Simulation summary

crystal & space group & case & measured & method & mean atomic volume [Å3/atom] \\
\hline
SrIrTeO$_6$ & P312 & - & - & r2SCAN meta-GGA & 14.3 \\
Hf$_{15}$SiO$_{32}$ & P1 & - & - & r2SCAN meta-GGA & 11.4 \\
SrSnGeO5 & P-1 & - & - & r²SCAN+rVV10 & 13.3 \\
As & R$\bar{3}$m & nonmagnetic calculation & As (Cmce): volume = 22.13 Å³/atom (diffraction) & r2SCAN meta-GGA & 28.5 \\
RbLiMoO4 & Cc & - & - & r²SCAN+rVV10 & 17.9 \\
distorted 1T-NbTe$_2$ & - & - & volume = 26.20 Å³/atom (diffraction) & r²SCAN+D4 & 26.9 \\
CuMg2InS4 & I-42m & - & - & r2SCAN meta-GGA & 21.9 \\
VAl$_{10}$ & Fd$\bar{3}$m & - & - & r2SCAN meta-GGA & 16.8 \\
Ba$_2$IrO$_5$ & Pnma & - & - & r²SCAN+rVV10 & 14.8 \\
MgGeTeO$_6$ & P$\bar{3}$1c & - & - & r²SCAN+rVV10 & 10.7 \\
Rh4SnSb3 & Pm & - & - & r²SCAN+rVV10 & 18.3 \\
Gd$_3$HgC & Pm$\bar{3}$m & - & - & r2SCAN meta-GGA & 24.2 \\
BaEr$_2$Se$_4$ & Pnma & - & volume = 27.92 Å³/atom (100 K, diffraction) & r²SCAN+rVV10 & 28.0 \\
cubic ScN & - & nonmagnetic calculation & ScN (Fm-3m): volume = 10.94 Å³/atom (diffraction) & r2SCAN meta-GGA & 11.4 \\
CuGeAs2 & I-42d & - & - & r2SCAN meta-GGA & 21.3 \\
Ba5La3Ga4O16 & P1 & - & - & r²SCAN+rVV10 & 15.6 \\